Calculated properties

With r2SCAN+rVV10, we obtain for CsCaICl2 (Cmcm) a mean atomic volume of 34.5 A^3/atom.
With r2SCAN+rVV10, we obtain for As4 Be1 Cd1 Si2 (#82) a mean atomic volume of 21.2 A^3/atom.
With r2SCAN+rVV10, we obtain for La1 Lu1 Te4 (#99) a mean atomic volume of 29.8 A^3/atom.
With r2SCAN+rVV10, we obtain for Cl4 I2 K2 Te1 (#12) a mean atomic volume of 34.4 A^3/atom.
With r2SCAN+rVV10, we obtain for Cs1 H2 P1 (#38) a mean atomic volume of 21.5 A^3/atom.
Calculations on Zn2Ti3O8 (C2/m) with r²SCAN yield a mean atomic volume of 11.1 A^3/atom.
With r2SCAN+rVV10, we obtain for Cd1 N1 Y3 (#221) a mean atomic volume of 22.2 A^3/atom.
With r2SCAN+rVV10, we obtain for Ag1 Cr1 K1 O4 (#63) a mean atomic volume of 14.9 A^3/atom.
Experimentally, Ba4 I6 O1 (P63mc) has a volume of 38.89 Å³/atom (150 K, diffraction). Calculations on Ba4 I6 O1 (#186) with r2SCAN+rVV10 yield a mean atomic volume of 39.3 A^3/atom.
Measurements on K2Sn2O3 (R-3m) find a volume of 21.28 Å³/atom (diffraction). Calculations on rhombohedral K2Sn2O3 (#166) with r²SCAN yield a mean atomic volume of 21.3 A^3/atom.
With r²SCAN, we obtain for Al2 Li3 Nb3 O12 (#146) a mean atomic volume of 10.0 A^3/atom.
With r2SCAN+rVV10, we obtain for In1 Na7 S3 (#129) a mean atomic volume of 23.3 A^3/atom.
With r²SCAN, we obtain for spinel MgSc2Se4 (#227) a mean atomic volume of 24.9 A^3/atom.
With r²SCAN, we obtain for NaSrNiGa (Cmcm) a mean atomic volume of 29.4 A^3/atom.
With r2SCAN+rVV10, we obtain for O5 Te1 W1 (#4) (NM calculation) a mean atomic volume of 14.6 A^3/atom.
With r²SCAN, we obtain for Ba1 Co1 P1 (#198) a mean atomic volume of 20.7 A^3/atom.